First-principles data

1. Ba4HgCdSn2 (R-3m): GGA-PBEsol (remark: doubtful: it includes the strain energy of another functional's geometry) ΔE$_f$ -0.58 eV atom⁻¹
2. Ga6Te3SeS2, sheet: LDA (remark: doubtful: it includes the strain energy of another functional's geometry) ΔE$_{mix}$ vs. isostructural 2D Ga$_2$TeSe and 2D Ga$_2$TeS -2.107 meV per atom
3. 4H-stannic selenide, 2D sheet, layer count 5: PBE+D3(BJ) energy of cleavage 0.37 J/m^2
4. NaLi$_3$H$_8$O$_4$Cl$_4$ (C2/m, no. 12): GGA-PBE cell volume per atom 12.4 Å3/atom
5. tetragonal barium metatitanate: PBEsol0 computed energy gap 4.00 eV; vs experiment: band gap 3.1 eV (single crystal)
6. Sc2InGaO6 (R3): LDA cell volume per atom 11.1 Å3/atom
7. rock-salt zirconium(III) nitride, (001) slab, 4.6 Å thick film: GGA-PBEsol WF 2.66 eV; vs experiment: ZrN (Fm-3m): work function 3.9 eV
8. manganese(II) pyrovanadate (C2/m, no. 12), (110) slab, 10.0 Å thick film: MACE-MPA-0 (machine-learned potential) E$_{surf}$ 0.46 J/m^2
9. tetragonal TlInTe2 (I4/mcm): r²SCAN cell volume per atom 34.1 Å3/atom; vs experiment: volume 32.38 Å³/atom (diffraction)
10. ordered Sn$_{0.2}$Si$_{0.3}$Ge$_{0.5}$ (I-4m2, no. 119), neutral vacant tin site, 30-atom host supercell, chemical potentials taken from the elemental phases: MACE-MPA-0 (machine-learned potential) defect formation energy 1.27 eV
11. ordered Sn$_{0.0625}$Si$_{0.4375}$Ge$_{0.5}$ (F-43m, no. 216): r²SCAN cell volume per atom 22.2 Å3/atom
12. ordered In$_{0.5}$Al$_{1.5}$O$_3$ (Cm, no. 8), neutral vacant oxygen site (next to 3 Al), 30-atom host supercell, chemical potentials taken from the elemental phases: RPBE (remark: doubtful: it includes the strain energy of another functional's geometry) defect formation energy 6.18 eV
13. ordered Ga$_{0.2}$Al$_{0.8}$N (R3m, no. 160), tin replacing gallium, 1/4 substitution: GGA-PBEsol substitution energy E$_{sub}$ 3.33 eV
14. ordered Sb$_2$Se$_{1.5}$Te$_{1.5}$ (P-1, no. 2): PBE+D3(BJ) unit-cell parameter a 4.154 Å, b-axis length 7.185 Å, cell parameter along the c axis 9.929 Å
15. Ga$_2$Al$_2$As$_3$Sb (C2, no. 5), silicon replacing arsenic (site 1 of 2), 1/12 substitution: GGA-PBEsol unit-cell parameter a 12.99 Å, b-axis length 5.766 Å, cell parameter along the c axis 5.767 Å, average bond length at the dopant site (4 nearest neighbors) 2.422 Å, relative change in mean atomic volume -0.131 %
16. Bi$_4$O$_4$Cl$_3$Br (Amm2, no. 38), neutral bismuth self-interstitial, 24-atom supercell: GGA-PBE maximum host-atom displacement 1.603 Å
17. YScInN3 (P3m1), Hg substituting for In, 1 in 4: r²SCAN unit-cell parameter a 3.358 Å, cell parameter along the c axis 8.012 Å, average bond length at the dopant site (6 nearest neighbors) 2.441 Å, relative change in mean atomic volume 1.026 %
18. MnP-type NiSi (Pnma), (100) surface, 5.1 Å film: GGA-PBE E$_{surf}$ 2.04 J/m^2
19. gallium monoarsenide, (110) slab, 6.1 Å thick film: HSE06@PBE electron affinity χ 4.47 eV; vs experiment: electron affinity 4.07 eV (single crystal, (110) face, photoelectric threshold minus gap)
20. PbCdSnTe3 (P3m1), (11-20) surface, 6.6 Å film: GGA-PBEsol (remark: doubtful: the cell's symmetry or starting geometry may have kept it from a lower structure) electron affinity χ 4.34 eV
21. SiC$_7$ (P-42m, no. 111), neutral vacant silicon site, -1% biaxial (001) strain, 32-atom supercell, C-rich conditions: RPBE (remark: doubtful: it includes the strain energy of another functional's geometry) defect formation energy 7.20 eV
22. wurtzite InN (P63mc), Ge substituting for N, 1 in 18: TPSS (remark: doubtful) total spin magnetic moment of the cell 0.208 μ_B, largest local spin magnetic moment μ$_{spin}$ 0.045 μ_B
23. HfSnGe$_2$O$_8$ (I-4m2, no. 119): HSE06@PBE computed energy gap 4.20 eV
24. Pb2O3 (P21/c): WC computed energy gap 1.02 eV